crystal & space group & case & method & remark & result & experiment \\
\hline
Mg2BeCd3Te6 & P3m1 & - & LDA & doubtful: it includes the strain energy of another functional's geometry & formation energy per atom -0.5 eV atom⁻¹ & - \\
Zn3Zr2Ti & #123 & - & HISS & - & calculated electronic band gap 0.0 eV & - \\
cubic ReO3 & - & under an applied pressure of 12 GPa & GGA-PBEsol & - & lattice constant a 3.694 angstrom; density 7.716 g cm⁻³; average nearest-neighbor distance ⟨dNN⟩ 1.847 angstrom; shortest bond length from Re to its first coordination sphere 1.847 angstrom; largest Re–ligand distance in the first coordination shell 1.847 angstrom; volumetric strain -4.113 % & ReO3 (Pm-3m) at ambient pressure: density = 7.43 g/cm³; ReO3 (simple cubic, Pm-3m) at ambient pressure: a = 3.734 Å \\
Fe8B3C & #89 & - & PBEsol+SOC & - & average DOS within approximately ±0.4 eV of the Fermi level 0.831 states/eV per atom; largest atomic spin magnetic moment 1.890 μ_B; largest single-atom μ_orb (magnitude) 0.043 μ_B & - \\
LaPbO2F & #11 & - & SevenNet-0 (machine-learned potential) & - & compression modulus 37 GPa & - \\
TiMg2Se4 & #227 & under an applied pressure of 1.5 GPa & GGA-PBEsol & - & volume 23 Å³/atom & - \\
In4AlP4Bi & Imm2 & - & PET-OMAD-S (machine-learned potential) & - & wavenumber of the lowest-lying optical phonon at the Brillouin zone centre (negative if imaginary) 28.76 cm-1; average lattice thermal conductivity at 300 K 4.615 W/mK; Tr(κL)/3 at 300 K with zero isotopic mass variance 4.622 W/mK & - \\
Pb3MgGeTe5 & R3m & on the lattice of Pb3MgSnTe5 & r²SCAN & - & wavenumber of the lowest-lying optical phonon at the Brillouin zone centre (negative if imaginary) -48.03 cm-1 & - \\
Pd2VHfSi4 & #123 & - & N12 & - & formation energy per atom -0.6 eV atom⁻¹ & - \\
Ni4LaSi & #65 & - & LDA & - & volume 13 Å³/atom & - \\
NiTiB & #63 & - & PET-OMat-S (machine-learned potential) & - & volume 11 Å³/atom & - \\
PbMnAg2S4 & #121 & - & GGA-PBEsol & - & average DOS within approximately ±0.2 eV of the Fermi level 0.365 states/eV per atom; spin polarisation of the electronic states near the Fermi level 99.18 %; elastic modulus C11 76.42 GPa; elastic modulus C12 66.98 GPa; elastic modulus C13 56.06 GPa; elastic modulus C33 57.83 GPa & - \\
FrInO2 & I-42d & +2% uniaxial strain along [100], other dimensions held & r²SCAN & - & wavenumber of the lowest-lying optical phonon at the Brillouin zone centre (negative if imaginary) 53.08 cm-1; average high-frequency dielectric constant 3.716; long-wavelength index of refraction (isotropic average) 1.928 & - \\
Ca2N2S & #15 & +1.6% [010] uniaxial strain, lateral dimensions fixed & GGA-PBEsol & - & calculated electronic band gap 0.0 eV & - \\
ZnCd4Mg2Te7 & #160 & - & GGA-PBEsol & without LO-TO splitting & highest optical phonon frequency at Γ 275 cm-1 & - \\
cubic CaFeO3 & Pm-3m & on the lattice of SrFeO3 & rSCAN & - & average DOS within approximately ±0.2 eV of the Fermi level 0.163 states/eV per atom; spin polarisation of the electronic states near the Fermi level 16.67 %; largest atomic spin magnetic moment 3.370 μ_B & CaFeO3 (Pnma): ordered moment = 3.5 μB (for Fe, the larger of two Fe moments, in a spiral model, at 15 K, by neutron diffraction, on a powder) \\
MoGaOCl4 & C2 & - & r2SCAN+rVV10 & - & net magnetization 0.1 μ_B/atom & - \\
Zn3Hg2MgTe6 & #156 & uniaxially strained by -2.4% along [0001] & vdW-DF3-opt1 & - & volume 31 Å³/atom & - \\
CdHOBr & #186 & biaxially strained by +3% in the (0001) plane & HSE06 & - & calculated min. direct gap 2.928 eV & - \\
Hf2TeSeS8 & #2 & - & rVV10 & - & electron effective mass m* 0.20 m₀ & - \\
GaAlAs2 & P3m1 & +1% biaxial strain in the (0001) plane & HSE06 & - & calculated min. direct gap 1.457 eV & - \\
Bi2Zn3Sr3AsH3 & #146 & - & r2SCAN+SOC & - & volume 21 Å³/atom & - \\
Sc2In2GaN5 & R-3m & - & GGA-PBEsol & doubtful & average lattice thermal conductivity at 300 K 6.035 W/mK; basal-plane (⊥ c) lattice thermal conductivity at T = 300 K 6.952 W/mK; lattice thermal conductivity in the c direction at 300 K 4.201 W/mK; Tr(κL)/3 at 300 K with zero isotopic mass variance 6.052 W/mK & - \\
Lu3MgO & #221 & - & HISS & - & compression modulus 77 GPa & - \\